MoTe8Ti2V [#25] | BEEF-vdW | calculated energy gap: 0.00 eV
PdTiZn6 [#12] | LDA | calculated energy gap: 0.00 eV
Cr4AgHgSe8 [F-43m], spins parallel | HSE06 | calculated energy gap: 0.00 eV
Li6TaBiO8 [Fmm2], -3% uniaxial strain along [010], other dimensions held | M06-HF | calculated energy gap: 10.19 eV
SiSbTe3 [Cm], Cm order with 33% unlike pairs | OFR2 | calculated energy gap: 0.00 eV [observed: SiSbTe3 (R-3): band gap = 0.6 eV (powder, optical absorption edge)]
BaFS [#12] | r2SCAN | calculated energy gap: 2.80 eV [observed: band gap = 2.7 eV (optical reflectance)]
Br5Ca4Sb [#12], ε_[010] = -1.5%, uniaxial | HISS | calculated energy gap: 2.25 eV
AsBr2Pb4Sb [#119] | LDA | calculated energy gap: 0.00 eV
Sn4Zr5 [#193] | r2SCAN | calculated energy gap: 0.00 eV
GaInO6W [#163], ε_[0001] = -1.5%, uniaxial | PBEsol | calculated energy gap: 2.56 eV
Cs2RbAsF6 [Fm-3m] | PBEsol | calculated energy gap: 4.41 eV
GeNbO4 [#65], +1% isotropic strain within the (001) plane | BEEF-vdW | calculated energy gap: 0.00 eV
K2O4PTl [#44] | DD-RSH-CAM | calculated energy gap: 6.74 eV
LuO9Sc2Y3 [#156], with the lattice vectors of La3LuSc2O9 | DD-PBE0 | calculated energy gap: 5.00 eV
Sc2Se3 [Fddd], -2% biaxial strain in the (001) plane | HSE06 | calculated energy gap: 1.25 eV [observed: unstrained Sc2Se3 (Fddd): band gap = 2.13 eV]
Cu2O2Sr [#141], +1.5% biaxial strain parallel to (110), zero out-of-plane strain | r2SCAN | calculated energy gap: 2.06 eV [observed: unstrained Cu2O2Sr (tetragonal, I41/amd): band gap = 3.3 eV (direct)]